Computed values

ScBiO₂ (R3̄m); r2SCAN+rVV10; volume per atom: 14.9 A^3/atom
Cu2PtGe (Pmmn), no spin; r²SCAN; volume per atom: 13.3 A^3/atom
Cu₂SrBaS₃ (Pnma); r²SCAN; volume per atom: 22.3 A^3/atom
MoNaAsS (R3m); r2SCAN+rVV10; volume per atom: 18.0 A^3/atom
WTi₃N₆ (C2/m); r²SCAN; volume per atom: 13.1 A^3/atom
MoVInF₆ (Ima2); r²SCAN; volume per atom: 17.6 A^3/atom
BiOS (P21/m), no spin; r2SCAN+rVV10; volume per atom: 19.6 A^3/atom
Ca2RhO4 (I4/mmm); r²SCAN; volume per atom: 12.5 A^3/atom
BiWNb₅Ta (Pmm2); r²SCAN; volume per atom: 18.5 A^3/atom
SnAg₂SrO₄ (P2/c); r²SCAN; volume per atom: 16.4 A^3/atom
Hf₂PdO₆ (C2/c); r²SCAN; volume per atom: 12.1 A^3/atom
Li2Fe3Si3 (P4/nmm); r²SCAN; volume per atom: 13.8 A^3/atom
Ti₅BAs₃ (P6₃/mcm); r²SCAN; volume per atom: 14.2 A^3/atom
Ge₃As₂Se₃ (P1̄); r2SCAN+rVV10; volume per atom: 25.8 A^3/atom
Zn₂Cu₁₈O₁₅ (I4₁/a); r2SCAN+rVV10; volume per atom: 11.8 A^3/atom
Ta₂MgN₄ (P4₁2₁2); r²SCAN; volume per atom: 12.2 A^3/atom
Mg3Te2Se (Cc); r2SCAN+rVV10; volume per atom: 30.7 A^3/atom
Zn₃O₂S (P4₂/mnm); r2SCAN+rVV10; volume per atom: 14.5 A^3/atom
Y3MgSn2 (P42/mmc); r²SCAN; volume per atom: 27.7 A^3/atom
MgGeBi2 (P-3m1); r2SCAN+rVV10; volume per atom: 32.5 A^3/atom
PdNbO4 (C2/c), no spin; r²SCAN; volume per atom: 12.7 A^3/atom
BaZrSnO5 (C2/m); r²SCAN; volume per atom: 13.9 A^3/atom
B₁₃O₆S₉ (P3); r2SCAN+rVV10; volume per atom: 12.7 A^3/atom
Ti2Mn3Si (R-3m); r²SCAN; volume per atom: 13.5 A^3/atom
Li3FeN2 (Pmma); r²SCAN; volume per atom: 8.9 A^3/atom
WBO₄ (Amm2); r2SCAN+U; volume per atom: 9.7 A^3/atom
Sn₂InAu₂Si₃ (P3̄m1); r²SCAN; volume per atom: 23.0 A^3/atom
NaCa3RuO6 (R-3c); r²SCAN; volume per atom: 12.4 A^3/atom
GeV₄S₈ (F4̄3m); r²SCAN; volume per atom: 18.1 A^3/atom
CuCsTe₃ (C2/c); r2SCAN+rVV10; volume per atom: 35.2 A^3/atom
Ru₂Mg₂Cu₃NaO₁₂ (Pn3̄); r2SCANh; volume per atom: 9.9 A^3/atom
molybdenum monoboride (P6̄m2); r²SCAN; volume per atom: 11.3 A^3/atom; vs experiment: MoB (I41/amd): volume = 10.23 Å³/atom (diffraction)